MgV2O6 [C2/m], neutral missing Mg atom, supercell size: 54 atoms, reference: pure elements | r2SCAN | defect formation enthalpy ΔHf: 10.2 eV
Nb3Se4 [P6_3/m], P-on-Se substitution (6-fold site), 1 in every 24 substituted | SOGGA11 (remark: doubtful: it includes the strain energy of another functional's geometry) | substitution energy E_sub: 0.0 eV
L12 Mn3Ge [Pm-3m] | PBEsol | electronic density of states near the Fermi level (within about 0.4 eV): 1.183 states/eV per atom | spin polarization near EF: 48.82 % | largest on-site spin moment: 1.695 Bohr magnetons; vs measured: ordered moment = 0.87 μB (powder, for Mn, saturation magnetisation per Mn)
Pd2Al (001) [I4/mmm], 14.8 Å thick film | r2SCAN | nearest-neighbor distance averaged over all atoms: 2.561 Å | extent of the slab's atomic coordinates along the surface normal: 12.96 Å | smallest interatomic separation: 2.542 Å
Hf4SnSe8Te2 [P3m1], As-on-Te substitution (site 1 of 2), 1 in every 6 substituted | r²SCAN+D3(BJ) | substitution energy E_sub: 1.1 eV
PtSnS [Pca2_1] | PBEsol | formation energy: -0.6 eV/atom
In2Al3N5 [C2], (100) surface, 7.3 Å film | N12 (remark: doubtful: it includes the strain energy of another functional's geometry) | surface energy γ: 2.5 J m-2
AlB2-type HfB2 (10-11) [P6/mmm], 14.9 Å thick film | r²SCAN+SOC (remark: doubtful: it includes the strain energy of another functional's geometry) | surface energy γ: 3.1 J m-2
HfZrGe2As2 [P4mm], neutral Hf-on-Zr antisite defect, supercell size: 24 atoms, reference: pure elements | PBEsol | defect formation enthalpy ΔHf: 0.3 eV
FeCo5 (110) [P4/mmm], 5.2 Å thick film | vdW-DF-C09 | total magnetic moment per atom: 1.9 μB per atom
Ag3AsO3 [R3c] | r2SCAN | mh* (harmonic average over directions): 1.085 mₑ
V2CuNi5 [Cmmm] | PBEsol (remark: doubtful: it relaxed to a cell whose proportions differ from the given one's by over 8%) | electronic density of states near the Fermi level (within about 0.4 eV): 0.807 states/eV per atom | ΔE_mix vs. I4/mmm VNi3 and I4/mmm VCu3: -5.321 meV atom⁻¹